When hexagonal LuNiZn₄ [P6̄m2] is calculated with DFT-r2SCAN, the atomic volume is 15.3 A^3/atom.

We ran DFT-HSE06 on trigonal Ag₃BiI₆ [P312] and found that its atomic volume is 40.7 A^3/atom.

We ran DFT-r2SCAN on cubic Cs₂LiGaF₆ [Fm3̄m] and found that its crystal density is 4.87 g/cm3, its E_hull (compound itself excluded from the hull) is 53 meV per atom and its atomization energy per atom is 4.13 eV per atom.

We ran r2SCAN+rVV10 on hexagonal KInC₄ [P6/mmm] and found that its smallest principal plasma frequency ħω_p is 0.42 eV, its solar absorptance of a flat surface is 59 %, its −Re(ε)/Im(ε) at a wavelength of 633 nm is 0.00, its R(633 nm) is 14 % and its ΔR between polarizations at 633 nm is 6 points.

We ran DFT-r2SCAN on ThWO4(TeO3) [P21/c] and found that its electron effective mass is 2.25 m_0.

When tetragonal LiMg₂Pt₂Ge₂ [P4̄m2] is calculated with DFT-PBEsol, the crystal density is 8.60 g/cm3 and the N(E_F) is 0.39 per eV per atom.

We ran DFT-PBEsol on tetragonal Pd₄AgInSi [P4/mmm] and found that its enthalpy of formation is -0.55 eV per atom.

We ran DFT-HSE06 on orthorhombic germanium monosulfide and found that its calculated smallest direct gap is 1.70 eV. When it is measured, the smallest direct gap is 1.6 eV (single crystal, room-temperature absorption).

When monoclinic LiPS₄ [C2/m] is calculated with DFT-r2SCAN, the enthalpy of formation is -0.55 eV per atom.

We ran DFT-r2SCAN on a (011̄6)-oriented trigonal KLa₄Ti₃NbO₁₅ surface [P3̄] and found that its surface energy σ is 1.13 J m-2.

We ran DFT-r2SCAN on tetragonal Na₂Pt [I4/mcm] and found that its magnetic moment is 0.00 Bohr magnetons per atom.

When orthorhombic AgGa₂SbTe₂ [Cmc2₁] is calculated with HSE06 with spin-orbit coupling, the energy gap E_g from the HSE06 hybrid functional with spin–orbit interaction is 0.60 eV, the HSE06 spin-splitting energy ΔE at the VBM is 0.000 meV, the HSE06 Rashba coefficient α_R at the VBM is 0.20 eV Å, the HSE06 VB-edge uniaxial spin fraction is 92 %, the overall proportion of VBM spin polarization along one axis from HSE06 is 88 % and the CBM spin splitting (HSE06) is 0.000 meV.